Calculated properties

Formula; Space group; System; lab value; Theory; Remark; Result
Ti3V2Si3; P63/mcm; biaxial ε∥ = +3%, (10-10) plane; -; GGA-PBE; -; calculated VBM–CBM gap 0.00 eV
Ga2SbAs; P3m1; -; -; GGA-PBE; without LO-TO splitting; highest Γ-point phonon frequency 239 cm⁻¹
PbGeSi14; P-42m; -; -; MACE-MPA-0 (machine-learned potential); -; single-crystal elastic constant C44 49.53 GPa
Cd2Zn8S8TeSe; Pm; +1.5% uniaxial strain parallel to [100]; -; GGA-PBE; -; hole effective mass (harmonic mean over directions) 0.319 mₑ
SiGe; Pm; under uniaxial strain of -3% in the [001] direction, other dimensions fixed; Si0.5Ge0.5 (diamond-type random alloy, Fd-3m): highest zone-centre phonon = 490 cm⁻¹ (film, 300 K, Raman scattering); GFN1-xTB (tight binding); without LO-TO splitting; highest Γ-point phonon frequency 457 cm⁻¹
Ga2AlAs3; P3m1; -; -; rSCAN; doubtful: it includes the strain energy of another functional's geometry; enthalpy of formation -0.51 eV atom⁻¹
Ga2AlPAs2; Imm2; biaxial ε∥ = +0.5%, (001) plane; -; GGA-PBE; -; electron effective mass m* 0.07 mₑ
IrPd2NiGe2; P-4m2; -0.8% uniaxial strain parallel to [001]; -; GGA-PBE; -; "a 3.740 Å; c-axis length 6.378 Å; D_calc 11.34 g/cm^3; average nearest-neighbor distance 2.444 Å; shortest Ge–X distance (X in the first shell) 2.441 Å; longest Ge–X distance (X = first-shell neighbor) 2.755 Å"
CdMnTe2; Cm; +2.4% uniaxial strain parallel to [010]; -; GGA-PBEsol; -; net magnetization 0.00 μB/atom
PtCdGa4Bi4; C222; at 4.5 GPa; -; BLYP; -; calculated VBM–CBM gap 0.00 eV
Ga5AlN6; P31m; +0.75% biaxial strain in the (0001) plane; -; HSE06@PBE; -; calculated smallest direct gap 3.243 eV
GaAl2P3; P3m1; using the GaAl2As3 cell parameters; -; GW (G₀W₀@PBE); -; calculated VBM–CBM gap 1.89 eV
CaFe2Se4; I41/amd; -; -; MACE-MPA-0 (machine-learned potential); doubtful: it relaxed to a cell whose proportions differ from the given one's by over 8%; bulk modulus B 54 GPa
Ti2NbVN4; C2/m; biaxial ε∥ = +0.8%, (100) plane; -; MACE-MPA-0 (machine-learned potential); -; average volume per atom 9.7 Å3/atom
GaAlNAs; P3m1; using the GaAlNP cell parameters; -; MACE-MPA-0 (machine-learned potential); -; wavenumber of the lowest-lying optical phonon at the Brillouin zone centre (negative if imaginary) 130.3 cm⁻¹
TiNbCo4; Pmma; +0.8% biaxial strain in the (010) plane; -; GGA-PBEsol; -; "longest Nb–X distance (X = first-shell neighbor) 2.910 Å; strain perpendicular to the (010) plane -0.548 %"